Simulation summary

compound; symmetry; lab value; functional; formation energy [eV/atom]
Ta5Ge3; I4/mcm; -; B3LYP; -0.3
hexagonal FeGe; -; -; DFT-PBE; -0.1
K2S; Fm-3m, No. 225; formation enthalpy -91 kcal/mol, or -1.32 eV/atom (298 K); BEEF-vdW; -1.1
B2 GaNi; Pm-3m, No. 221; formation enthalpy -89.7 kJ/mol (give or take 0.02, by high-temperature direct synthesis calorimetry); revPBE; -0.3